compound, symmetry, case, method, remark, result, experimental value
InGaAlAs3, "P3m1, trigonal", -, DFT-PBEsol, -, atomic volume 24.5 A^3/atom, -
paraelectric LiTaO3, -, -, HSE06@PBE, -, theoretical E_gap 5.17 eV, LiTaO3 (R3c): band gap = 4.8 eV
In, "I-43d, cubic", under biaxial strain of -2% in the (001) plane, r2SCAN+D3(BJ), "doubtful: the k-mesh, or the interpolation on it, may be too coarse", density of states within about 0.2 eV of the Fermi energy 0.466 states/eV per atom, -
TiTa2W2Cr, C2/m, +3.6% uniaxial strain along [100], DFT-PBEsol, -, maximum distance from Ti to its first-shell neighbors 2.587 angstrom; average transverse strain -1.071 %, -
ordered Si3.5Ge0.5C3, "Imm2, orthorhombic", "+1.6% [001] uniaxial strain, lateral dimensions fixed", DFT-PBE, -, theoretical E_gap 0.00 eV, -
Ru3Co2Ga5, "R-3m, rhombohedral", under biaxial strain of +1.5% in the (0001) plane, DFT-PBE, doubtful, density of states within about 0.2 eV of the Fermi energy 0.598 states/eV per atom, -
ordered Ge0.1875Si0.8125, "Cm, monoclinic", under biaxial strain of +1.6% in the (001) plane, DFT-PBEsol, -, harmonic mean of the directional hole effective masses 0.182 m₀, -
WO3, Pm-3m, -, RPBE, -, atomic volume 14.3 A^3/atom, WO3 (P21/c): volume = 13.22 Å³/atom (diffraction)
LaNbO4, P-4m2, on the lattice of YNbO4, DFT-HSE06, -, theoretical E_gap 2.64 eV, "unstrained LaNbO4 (monoclinic fergusonite, C2/c): band gap = 4.35 eV (powder, UV-vis diffuse reflectance)"
Pt3Mg3Ga2, "Pmm2, orthorhombic", -, SevenNet-l3i5 (machine-learned potential), -, formation energy per atom -0.60 eV atom⁻¹, -
Si4C, "Cm, monoclinic", under biaxial strain of -0.5% in the (0001) plane, DFT-r2SCAN, -, length of lattice vector a 6.086 angstrom; unit cell dimension b 3.511 angstrom; lattice parameter c 14.93 angstrom; mass density 2.613 g cm⁻³; average nearest-neighbour interatomic distance 2.090 angstrom; shortest C nearest-neighbour distance 1.885 angstrom, -
BiSb3Se3Te3, -, "free-standing 2D crystal, +3% in-plane uniaxial strain perpendicular to the shortest lattice vector", HSE06@PBE, -, theoretical E_gap 1.04 eV, -
ordered Ba1.5Sr1.5GeS, "P-4m2, tetragonal", in the Ba3Sr3Pb2S2 lattice, PBE0, -, theoretical E_gap 0.64 eV, -
MnP-type PtSi, -, -, PET-OMat-S (machine-learned potential), -, atomic volume 15.3 A^3/atom, volume = 14.79 Å³/atom (diffraction)
PtNi3Al4, "R3, rhombohedral", -, AM05, -, theoretical E_gap 0.00 eV, -
BiSbTe3, -, "free-standing 2D crystal, ε_biax = +0.8% in plane", DFT (LDA), -, ionization energy 5.38 eV, -